Crystal & Space group & Case & Method & Calculated band gap [eV] & measured \\
\hline
ZrWC2 & - & (11-20) film, about 9 Å thick (on the ordered crystal's own axes), with Mo for the outermost W & r²SCAN & 0.00 & - \\
trigonal Mg2ZnO3 & P-3m1, No. 164 & - & HSE & 4.95 & - \\
monoclinic Pb2SSe & P2/m, No. 10 & (110) surface plane, d_slab = 3.7 Å & GGA-PBEsol & 0.44 & bulk PbS0.5Se0.5 (alloy, Fm-3m): band gap = 0.33 eV (300 K) \\
rock-salt PbSe & Fm-3m & (001) surface, 15.6 Å film & r²SCAN & 1.01 & bulk PbSe (Fm-3m): band gap = 0.28 eV (direct) \\
TlGaTe2 & I4/mcm & - & HSE06@PBE & 0.54 & band gap = 0.84 eV (thermal gap from electrical transport) \\
CdCl2 & R-3m & sheet, 2 layers & HSE06@PBE & 5.09 & bulk CdCl2 (R-3m): band gap = 6.4 eV (single crystal, near-normal-incidence reflectance) \\
scheelite-type ZrSiO4 & - & (001) surface plane, d_slab = 8.0 Å & GGA-PBE & 4.00 & bulk ZrSiO4 (amorphous): band gap = 6.0 eV \\
monoclinic SnGe2Te3 & Cm, No. 8 & - & HSE & 0.73 & - \\
monoclinic GaAlN2 & Cm, No. 8 & - & HSE06@PBE & 4.27 & - \\
trigonal AlB2P2Sb & P3m1, No. 156 & (11-20) surface plane, d_slab = 7.2 Å & GGA-PBE & 0.34 & - \\
orthorhombic YNi2B2C & Fmmm, No. 69 & - & GGA-PBEsol & 0.00 & YNi2B2C (I4/mmm): band gap = 0 eV (a metal, no gap) \\
monoclinic Ni2GeSi & P21, No. 4 & - & LDA & 0.00 & - \\
orthorhombic Mg3ZnTeSe3 & Imma, No. 74 & - & GGA-PBEsol & 0.58 & - \\
MoSi2 & - & (001) film, t ≈ 8 Å, outermost Si atoms replaced with Ge & GGA-PBEsol & 0.00 & - \\
monoclinic SnPtTe4 & C2/m, No. 12 & (100) surface plane, d_slab = 21.9 Å & GGA-PBEsol & 0.00 & - \\
InGa5P3As3 & Pm & - & MS2 & 1.28 & - \\
ScAlN2 & - & (110) film, thickness ≈ 8 Å, indexed as {100} in the underlying cubic cell, Y substituted for the outermost Sc & HSEsol & 0.93 & - \\
TiPdSi2 & Pmc21 & (010) surface, 9.5 Å film & GGA-PBE & 0.00 & - \\
monoclinic HfWO4 & P21, No. 4 & (001) surface plane, d_slab = 10.3 Å & HSE & 0.20 & - \\
hexagonal YNiAl & P-62m, No. 189 & - & revPBE & 0.00 & - \\
tetragonal LaAsO4 & I41/amd, No. 141 & - & GGA-PBE & 3.81 & - \\
WMoN & I41md & - & GGA-PBEsol & 0.00 & - \\
monoclinic Hg3Bi2S2Cl8 & C2/m, No. 12 & - & r2SCAN+D3(BJ) & 3.40 & band gap = 3.26 eV (optical measurement) \\
triclinic Na4TeO5 & P-1, No. 2 & - & HSE06@PBE & 3.60 & - \\